DFT results

DFT (LDA) run on HfSiO4 [F-43m] finished: ΔH_f = -3.4 eV atom⁻¹ [experiment: HfSiO4 (I41/amd): formation enthalpy -2050 kJ/mol (powder, 298 K, drop solution calorimetry)]
SevenNet-l3i5 (machine-learned potential) run on tetragonal SrPbTi2O6 [P4/mmm] finished: ΔH_f = -2.7 eV atom⁻¹